Computed values

SrPd6Si6 (Ibam) by r²SCAN → average volume per atom 15.7 Å3/atom
LiAgS4O14 (P-1) by r²SCAN → average volume per atom 14.0 Å3/atom
Ga2 Mg2 Zn1 (Amm2, No. 38) by r²SCAN → average volume per atom 17.9 Å3/atom
MgRh4Zn2Sn (P4/mmm) by r²SCAN → average volume per atom 14.4 Å3/atom
SrGa4S7 (Pmn21) by r²SCAN → average volume per atom 23.2 Å3/atom
Br2 Cl2 In2 Sn1 (C2/m, No. 12) by r2SCAN+rVV10 → average volume per atom 31.7 Å3/atom
Hf2Zn2Sn (Cmmm) by r²SCAN → average volume per atom 18.3 Å3/atom
Rb2Rh(NO3)5·H2O (P-1, No. 2) by r²SCAN → average volume per atom 13.3 Å3/atom
K2ThIrO6 (Fm-3m) by r²SCAN → average volume per atom 14.9 Å3/atom
C7H10NO5P (P-1, No. 2) by r2SCAN+rVV10 → average volume per atom 8.8 Å3/atom [experiment: volume 9.23 Å³/atom (100 K, diffraction)]
Br4 Ce1 H2 La1 (P-6m2, No. 187) by r2SCAN+rVV10 → average volume per atom 25.0 Å3/atom
K3 Nd2 Se6 Tm1 (C2/m, No. 12) by r2SCAN+rVV10 → average volume per atom 29.5 Å3/atom
Au1 Ge3 Y3 (C2/m, No. 12) by r²SCAN → average volume per atom 21.8 Å3/atom
Br8 In3 Tl2 (C2/m, No. 12) by r2SCAN+rVV10 → average volume per atom 32.2 Å3/atom
Pt2 Sr1 Y1 (Pmn21, No. 31) by r²SCAN → average volume per atom 24.2 Å3/atom
CmPdBi (F-43m) by r2SCAN+rVV10 → average volume per atom 25.6 Å3/atom
Sc2MgRh (Immm) by r²SCAN → average volume per atom 19.9 Å3/atom
Al2 Mn3 Si3 (P-1, No. 2) by r²SCAN → average volume per atom 12.7 Å3/atom
Br5 Cl1 Cs2 Mo1 (Fmm2, No. 42) by r2SCAN+U+rVV10 → average volume per atom 33.1 Å3/atom
CuNb2CS2 (P3m1) by r²SCAN → average volume per atom 14.7 Å3/atom
Br6 Ge1 Mn1 Rb2 (Fm-3m, No. 225) by r2SCAN+U+rVV10 → average volume per atom 31.5 Å3/atom
Cu3 Pd5 (Cmmm, No. 65) by r²SCAN → average volume per atom 13.7 Å3/atom
Au2 Ca1 La2 (P4/mbm, No. 127) by r²SCAN → average volume per atom 29.0 Å3/atom
Ge2 In1 La6 (Immm, No. 71) by r²SCAN → average volume per atom 32.0 Å3/atom
La4 Sr1 Te6 (Cmcm, No. 63) by r2SCAN+rVV10 → average volume per atom 36.2 Å3/atom
KInUCl6 (P-31c) by r2SCAN+U → average volume per atom 34.9 Å3/atom
Fr1 Pd2 Sb1 (Pmmn, No. 59) by r2SCAN+rVV10 → average volume per atom 29.4 Å3/atom
BiCrUO6 (P-31c) by r2SCAN+U → average volume per atom 13.8 Å3/atom
O1 Zn1 Zr6 (P-1, No. 2) by r²SCAN → average volume per atom 19.6 Å3/atom
LiNi2P3O10 (P21/m) by r2SCAN+U → average volume per atom 10.6 Å3/atom [experiment: volume 10.55 Å³/atom (298 K, diffraction)]
Ce5AmN6 (C2/m) by r²SCAN → average volume per atom 16.2 Å3/atom
H8 Mo1 Na3 (I-42m, No. 121) by r²SCAN → average volume per atom 10.4 Å3/atom